DFT results

Sn3Si3Bi (space group P2_1/c) / r2SCAN / computed least direct gap: 0.87 eV
NiAuTe (space group P4/nmm) / r2SCAN+rVV10 / density: 10.26 g/cm³ / energy above competing phases: 218 meV/atom / cohesive energy: 3.66 eV/atom / states at Fermi level: 0.51 per eV per atom
LaOsO4 (space group P21/c) / r2SCAN linear response / magnon bandwidth by linear response: 166 meV / Curie-Weiss temperature by linear response: -668 K / magnon speed by linear response: 70.6 km/s / mean-field Néel temperature by linear response: 731 K
Nb2RuO6 (space group R3) / r2SCAN / volume: 12 Å³ per atom
vanadium(V) oxide (V2O5) (space group Cmm2), no spin / r2SCAN+rVV10 / energy of formation: -2.5 eV per atom [measured: V2O5 (Pmmn): formation enthalpy = -1550 kJ/mol (298 K, Kubaschewski thermochemical tables)]
PtPd2Cr2 (space group I4/mmm) / r2SCAN / bulk modulus: 172 GPa
LuLiO2 (space group I4_1/amd) / DD-RSH-CAM with spin-orbit coupling / computed band gap: 7.5 eV
GaCoSb2 (space group Cmce) / r2SCAN+rVV10 / density: 7.87 g/cm³ / energy above competing phases: 246 meV/atom / states at Fermi level: 0.36 per eV per atom
ZrZnTe3 (space group Pnma) / r2SCAN+rVV10 / energy of formation: -0.8 eV per atom
Mn2Co3Ga (space group Cmmm), (110) surface / r2SCAN / surface energy: 2.2 J/m²
Fe3(PO4)(OH)6·3H2O (space group R3m) / HSE06+D3 / volume: 9 Å³ per atom
BABF (BaAl(BO3)F2) (space group P6_3/m) / HSE06 / computed least direct gap: 8.52 eV [measured: BaAl(BO3)F2 (P-62c): optical gap = 7.52 eV (UV absorption edge)]